Simulation summary

According to DFT-PBE, a (100)-oriented surface of NbTi2Zr2N5 (space group C2/m, #12) (18.2 Å thin film) has a surface energy σ of 2.47 J/m^2.
At the HSE06@PBE level, a nanosheet of ZnSnSe2 (space group R3m, #160) (thickness of 2 layers) (remark: doubtful) shows an EA of 3.79 eV.
According to r2SCAN+D4, a Cs atom occupying a Ba lattice site (CsBa) in Ba2Ag2PBi (space group P-6m2, #187) (25% Cs-doped) has a DOS within ~0.4 eV of E_F of 0.190 states/eV per atom.
According to PW91, a thin film exposing the (11-20) face of GaInN2 (approximately 8 Å thick, indexed in the ordered unit cell, with Bi on the outermost In sites) has a calculated bandgap energy of 1.49 eV.
According to PET-OMAD-S (machine-learned potential), the (110) surface of Li3Ag2 (space group P4/mmm) (4.5 Å film) has a surface energy σ of 0.63 J/m^2.
At the PBE+D3(BJ) level, La2PI2 (space group P-3m1, #164) shows a DOS within ~0.2 eV of E_F of 0.363 states/eV per atom.
According to rev-vdW-DF2, Pb4AgO4Cl (space group P4/n, #85) has a volume per atom of 21.5 Å³/atom. When Pb4AgO4Cl (P4/n) is measured, the volume is 21.02 Å³/atom (diffraction).
At the revTPSS level, O3-potassium chromium disulfide shows a calculated largest energy gap near the Fermi level of 1.439 eV and a calculated energy of the lowest unoccupied state relative to the highest occupied state of 1.439 eV.
At the DFT-PBEsol level, SiCO4 (space group C2221, #20) shows a calculated largest energy gap near the Fermi level of 6.438 eV and a calculated energy of the lowest unoccupied state relative to the highest occupied state of 6.438 eV.
At the SevenNet-l3i5 (machine-learned potential) level, the (010) surface of CaF2 (space group Pnma) (7.1 Å film) shows a surface energy σ of 0.50 J/m^2. Experiment gives CaF2 (Fm-3m) a surface energy of 0.45 J/m² (298 K).
At the DFT-PBE level, the (100) surface of rutile TiO2 (space group P42/mnm) (9.3 Å film) shows a VBM depth below vacuum of 7.68 eV. As measured, TiO2 (P42/mnm) has an ionisation energy of 8.2 eV ((110) face).
At the DFT (r2SCAN) level, Hg2Cd3Se2Te3 (space group Cm, #8) shows a unit cell dimension a of 7.850 Å, a unit-cell edge length b of 4.532 Å and a c-axis length of 18.66 Å.
According to MACE-MPA-0 (machine-learned potential), lithium bismuthate (space group R-3c, #167) has a volume per atom of 12.5 Å³/atom.
At the TPSS level, a neutral Si monovacancy (VSi) (site 3 of 4) in Si6Ge5C (space group Cm, #8) (supercell size: 36 atoms, reference: pure elements) (remark: doubtful: it includes the strain energy of another functional's geometry) shows a defect formation enthalpy ΔH_f of 1.33 eV.
According to DFT-PBE, TaVC (space group P3m1) has an elastic tensor component C13 of 121.6 GPa, an elastic tensor component C33 of 448.1 GPa, an elastic tensor component C44 of 95.31 GPa, a Hill-averaged Poisson ratio of 0.277, a polycrystalline longitudinal sound velocity of 6.073 km/s and a transverse acoustic velocity v_T in polycrystalline form of 3.374 km/s.
According to r2SCAN+rVV10, Ce substituting for Sn in SnGeSiN4 (space group P21/m) (1 in 4) (remark: doubtful: it includes the strain energy of another functional's geometry) has an energy of substitution of -2.48 eV.
According to DFT-PBEsol, a Se atom occupying a S lattice site (SeS) in AsSbSTe2 (space group R3m, #160) (on 1 of 7 sublattice sites) has a unit cell dimension a of 4.027 Å, an average nearest-neighbor distance at the 6-coordinate dopant site of 2.930 Å and a change in cell volume per atom of 0.750 %.
According to PBE+D3, a neutral In monovacancy (VIn) in wurtzite indium monophosphide (space group P63mc, #186) (36-site supercell, μ_In at the In-rich limit) (remark: doubtful: it includes the strain energy of another functional's geometry) has a defect formation enthalpy ΔH_f of 4.27 eV.
According to PET-OMat-S (machine-learned potential), a (10-10)-oriented surface of hexagonal dinickel phosphide (15.1 Å thin film) has a surface energy σ of 1.27 J/m^2.
According to DFT (r2SCAN), a (110)-oriented surface of CsCl-type caesium hydride (21.8 Å thin film) has an EA of 0.38 eV.
According to DFT-PBE, the (10-10) surface of Pb4S3Se (space group R-3m) (4.9 Å film) has a calculated minimum direct energy gap of 1.458 eV.
According to PBE+D3(BJ), a neutral V vacancy in VMoS2Se2 (space group P3m1) (24-atom cell) has a DOS within ~0.4 eV of E_F of 0.286 states/eV per atom, a spin polarisation in the vicinity of the Fermi level of -2.39 %, a net μ_spin per cell of 0.545 μB and a max. atomic spin moment m_s of 0.217 μB.
According to BLYP, Si10C8SnGe (space group P1, #1) has a calculated bandgap energy of 0.00 eV.
At the DFT-PBE level, Zr2PbBaO6 (space group Pmm2, #25) shows a unit cell dimension a of 4.217 Å, a unit-cell edge length b of 8.425 Å and a c-axis length of 4.256 Å.